Simulation summary

* monoclinic NaIn2Br3 (sodium indium bromide) (space group C2/m), C2 chemical order, 50% hetero-pairs: EV93 calculated band gap 2.45 eV
* monoclinic CSi4Sn3 (space group Cm), external pressure of 0.5 GPa: DFT-HSE06 calculated band gap 0.00 eV
* monoclinic Ga4S3Se (space group C2/m), C2/m chemical order, 50% hetero-pairs: r2SCAN+D3(BJ) calculated band gap 1.84 eV
* orthorhombic intermetallic Mo2Ag3Co3 (space group Amm2), under uniaxial strain of -1.5% in the [010] direction: DFT-PBEsol calculated band gap 0.00 eV
* WZn12 (space group Im-3): LDA (VWN) calculated band gap 0.00 eV
* triclinic CuBiW2O8 (copper bismuth tungsten oxide) (space group P1), external pressure of 10 GPa: DFT-HSE06 calculated band gap 1.02 eV; vs experiment: CuBiW2O8 (P1) at ambient pressure: band gap 1.97 eV (powder, band-edge photoluminescence)
* orthorhombic mercuric oxide: HSE06+D3 calculated band gap 2.59 eV; vs experiment: band gap 2.2 eV
* orthorhombic GeIn2S (space group Pmn21), external pressure of 3 GPa: sX-LDA calculated band gap 0.00 eV
* hexagonal nickel disulfide (NiS2) (space group P63mc), under uniaxial strain of -3.6% in the [11-20] direction: PBEsol+DMFT calculated band gap 0.00 eV; vs experiment: unstrained NiS2 (pyrite, Pa-3): band gap 0.3 eV
* rhombohedral Tl4MnSnF12 (thallium manganese tin fluoride) (space group R-3m), external pressure of 6 GPa: DFT-HSE06 calculated band gap 2.53 eV
* monoclinic CdGeNSr2 (space group P21/m), under biaxial strain of -3% in the (001) plane: optB88-vdW calculated band gap 0.00 eV
* monoclinic Cd6SSeTe4 (space group Cm): vdW-DF2 calculated band gap 0.41 eV
* monoclinic Ba2LaIrO6 (barium lanthanum iridium oxide) (space group C2/m), under biaxial strain of +0.5% in the (001) plane: DFT-r2SCAN calculated band gap 0.00 eV
* Ba3Lu2Se6 (space group I4/mmm): WC calculated band gap 1.15 eV
* tetragonal intermetallic Ta2Ru4NiPt (space group P4/mmm), at the lattice parameters of Ta2Ru4CoNi: DFT-r2SCAN calculated band gap 0.00 eV
* triclinic Al4AsInPSb3 (space group P1), P1 chemical order, 60% hetero-pairs: DFT (LDA) calculated band gap 0.78 eV
* trigonal SnY4S7 (tin yttrium sulfide) (space group P-3m1), external pressure of 1.5 GPa: B3PW91 calculated band gap 2.49 eV
* K2NiF4-type Ba2O4Zr, under uniaxial strain of +2% in the [001] direction: HSEsol calculated band gap 4.63 eV
* monoclinic F2H18N2PdSn6 (space group C2/m), external pressure of 1.5 GPa: DFT-HSE06 calculated band gap 3.07 eV
* monoclinic Rb3KCu2Sb2 (rubidium potassium copper antimonide) (space group Pm): DD-PBE0 calculated band gap 1.83 eV
* C4H9PO4S (space group Pc): DD-r2SCANH calculated band gap 7.49 eV
* FeGa6Ge2 (space group P-62m), on the lattice of FeAl6Ge2: DFT-PBEsol calculated band gap 0.00 eV
* monoclinic In3SbSe6 (space group P21/m): DFT-HSE06 calculated band gap 1.71 eV
* tetragonal intermetallic Co8Pt (space group I4/mmm), at the lattice parameters of Co8Ni: DFT-HSE06 calculated band gap 0.00 eV
* Sn3SeTe2 (space group P-3m1), +1% uniaxial strain along [0001], other dimensions held: DFT-PBEsol calculated band gap 0.00 eV
* cubic Fe7Ge (iron germanide) (space group Fm-3m): DFT-HSE06 calculated band gap 0.00 eV
* tetragonal intermetallic MnFe2Pt9 (space group P4/mmm): DFT-HSE06 (remark: not the ground state) calculated band gap 0.00 eV
* orthorhombic intermetallic SrIrNi (space group Imma), under uniaxial strain of +0.8% in the [100] direction: DFT (LDA) calculated band gap 0.00 eV
* cubic double perovskite strontium aluminum niobate: BEEF-vdW calculated band gap 3.19 eV
* tetragonal ScNi2Si3 (scandium nickel silicide) (space group I4/mmm), under uniaxial strain of +3% in the [100] direction: DFT-PBEsol calculated band gap 0.00 eV
* orthorhombic intermetallic Ta4Mo3Ir (space group Pmmm), under biaxial strain of +1.6% in the (001) plane: DFT-HSE06 calculated band gap 0.00 eV
* Li2CdSTe (space group P3m1), +4.5% biaxial strain in the (0001) plane: WC calculated band gap 1.55 eV